intermetallic Ru₅RhAl₆ (Cmmm) / r²SCAN / volume per atom: 13 Å³ per atom
gallium hydride (Ga₅H₉) (I4mm) / LDA / volume per atom: 14 Å³ per atom
intermetallic MoAg₂Co (Cmcm) / MACE-MPA-0 (machine-learned potential) / volume per atom: 16 Å³ per atom
intermetallic Ru₃PtAl₄ (R3̄m) / GGA-PBEsol / volume per atom: 13 Å³ per atom
rubidium gallium hafnium oxide (RbGaHf₂O₆) (P4/mmm), under biaxial strain of +4.5% in the (110) plane / GGA-PBEsol / volume per atom: 15 Å³ per atom
indium molybdenum oxide (In₂MoO₆) (I4̄2m) / r²SCAN / volume per atom: 13 Å³ per atom
calcium aluminum zirconium oxide (CaAl₂ZrO₆) (R3) / HSE / volume per atom: 10 Å³ per atom
hafnium tin sulfide (HfSn₃S₈) (P3m1) / rev-vdW-DF2 / volume per atom: 23 Å³ per atom
Ga₄AlBP₆ (P3m1) / LDA / volume per atom: 19 Å³ per atom
Sr₂Bi₂O₂Se₃ (C2/m), under biaxial strain of +1.5% in the (001) plane / r²SCAN / volume per atom: 25 Å³ per atom; vs expt.: unstrained Sr2Bi2O2Se3 (P21/c): volume = 24.33 Å³/atom (295 K, diffraction)
Nb8Te3 (R-3m) / r²SCAN+rVV10 / volume per atom: 20 Å³ per atom
intermetallic NbVRu₄Zn₂ (P4/mmm), +1% uniaxial strain parallel to [110] / PET-OMAD-S (machine-learned potential) / volume per atom: 14 Å³ per atom
intermetallic NbV₄Pd₅ (P4/mmm) / PET-OMat-S (machine-learned potential) / volume per atom: 15 Å³ per atom
AgPS3 (Immm) / GGA-PBEsol (remark: doubtful: it relaxed to a cell whose proportions differ from the given one's by over 8%) / volume per atom: 23 Å³ per atom; vs expt.: AgPS3 (C2/m): volume = 21.13 Å³/atom (diffraction)
lanthanum tungsten oxide (LaWO₄) (I4₁/a) / r²SCAN / volume per atom: 14 Å³ per atom
palladium platinum cobalt germanide (PdPt₂CoGe₂) (P6̄m2) / r²SCAN / volume per atom: 14 Å³ per atom